{"compound": "TaV5", "space_group": "P63/mmc", "method": "r²SCAN", "average volume per atom [Å³/atom]": 14.3}
{"compound": "BaPt4Si12", "space_group": "Im-3", "method": "r²SCAN", "average volume per atom [Å³/atom]": 17.6}
{"compound": "Cs2RbMgCl5", "space_group": "Immm", "method": "r2SCAN+rVV10", "average volume per atom [Å³/atom]": 32.2}
{"compound": "Hf4Pd15Al", "space_group": "P4/mmm", "method": "r²SCAN", "average volume per atom [Å³/atom]": 15.5}
{"compound": "YCu4", "space_group": "I4/mmm", "method": "r²SCAN", "average volume per atom [Å³/atom]": 15.2}
{"compound": "CsTlMgBr6", "space_group": "P312", "method": "r2SCAN+rVV10", "average volume per atom [Å³/atom]": 37.9}
{"compound": "Cs2BaI4", "space_group": "C2/m", "method": "r2SCAN+rVV10", "average volume per atom [Å³/atom]": 50.5}
{"compound": "CaFe6Al6", "space_group": "Immm", "method": "r²SCAN", "average volume per atom [Å³/atom]": 14.2}
{"compound": "Cu5CrCl12", "space_group": "C2/m", "method": "r2SCAN+U+rVV10", "average volume per atom [Å³/atom]": 20.8}
{"compound": "9R-BaIrO3", "space_group": "R-3m", "method": "r²SCAN", "average volume per atom [Å³/atom]": 14.0, "lab value": "BaIrO3 (Pm-3m): volume = 13.79 Å³/atom (diffraction)"}
{"compound": "Sr3ScV2O9", "space_group": "P-3m1", "method": "r2SCAN+U", "average volume per atom [Å³/atom]": 11.9}
{"compound": "Cs2BaNp2O7", "space_group": "I4/mmm", "method": "r2SCAN+U", "average volume per atom [Å³/atom]": 19.1}
{"compound": "BaMgAu2Zn2", "space_group": "P-3m1", "method": "r²SCAN", "average volume per atom [Å³/atom]": 22.5}
{"compound": "Ba2Au6GaGe", "space_group": "Immm", "method": "r²SCAN", "average volume per atom [Å³/atom]": 25.1}
{"compound": "Rb6Mn3Cl14", "space_group": "P3", "method": "r2SCAN+U+rVV10", "average volume per atom [Å³/atom]": 31.7}
{"compound": "SnAs2Po4", "space_group": "R-3m", "method": "r2SCAN+rVV10", "average volume per atom [Å³/atom]": 30.9}
{"compound": "Ni7Rh", "space_group": "Fm-3m", "method": "r²SCAN", "average volume per atom [Å³/atom]": 11.1}
{"compound": "KNp3O9", "space_group": "P1", "method": "r2SCAN+U", "average volume per atom [Å³/atom]": 17.9}
{"compound": "YPd4Zn3", "space_group": "R-3m", "method": "r²SCAN", "average volume per atom [Å³/atom]": 16.0}
{"compound": "Pt2GaSb", "space_group": "P-6m2", "method": "r²SCAN", "average volume per atom [Å³/atom]": 18.9}
{"compound": "Pt12Zn3Ga", "space_group": "P4/mmm", "method": "r²SCAN", "average volume per atom [Å³/atom]": 14.8}
{"compound": "Ba2Fe2P2N", "space_group": "C2/m", "method": "r²SCAN", "average volume per atom [Å³/atom]": 20.6}
{"compound": "Ni2IrSn", "space_group": "P4/mmm", "method": "r²SCAN", "average volume per atom [Å³/atom]": 13.7}
{"compound": "V2W2Mo3", "space_group": "C2/m", "method": "r²SCAN", "average volume per atom [Å³/atom]": 15.0}
{"compound": "Ca4MgIn3", "space_group": "R-3m", "method": "r²SCAN", "average volume per atom [Å³/atom]": 28.7}
{"compound": "orthorhombic perovskite BaPuO3", "method": "r2SCAN+U", "average volume per atom [Å³/atom]": 16.9, "lab value": "volume = 16.84 Å³/atom (diffraction)"}
{"compound": "LiAcPH", "space_group": "P4/nmm", "method": "r²SCAN", "average volume per atom [Å³/atom]": 18.5}
{"compound": "La2MgNi3As4", "space_group": "P-4m2", "method": "r²SCAN", "average volume per atom [Å³/atom]": 18.2}
{"compound": "Sc2NiGa5", "space_group": "I4/mmm", "method": "r²SCAN", "average volume per atom [Å³/atom]": 16.0}
{"compound": "K4Pu3ZrTe8", "space_group": "R-3m", "method": "r2SCAN+rVV10", "average volume per atom [Å³/atom]": 35.4}
{"compound": "CaNi4Ge2", "space_group": "P42/mnm", "method": "r²SCAN", "average volume per atom [Å³/atom]": 13.9}
{"compound": "FeCoAl2", "space_group": "P4/mmm", "method": "r²SCAN", "average volume per atom [Å³/atom]": 11.9}